First-principles data

olivine-type beryllium aluminate; r2SCAN+D3; isotropic shear modulus: 167 GPa; isotropic Young's modulus: 407 GPa; isotropic Poisson's ratio: 0.218; elastic constant C11: 454 GPa; elastic constant C12: 128 GPa; elastic constant C13: 112 GPa [lab value: shear modulus 160 GPa (single crystal, aggregate average of measured single-crystal elastic constants), Young's modulus 446 GPa, Poisson's ratio 0.3]
cyanospinel potassium tetracyanocadmate; r2SCAN+D3; isotropic shear modulus: 2.59 GPa; isotropic Young's modulus: 7.40 GPa; isotropic Poisson's ratio: 0.429; elastic constant C11: 22.1 GPa; elastic constant C12: 15.1 GPa; elastic constant C13: 15.1 GPa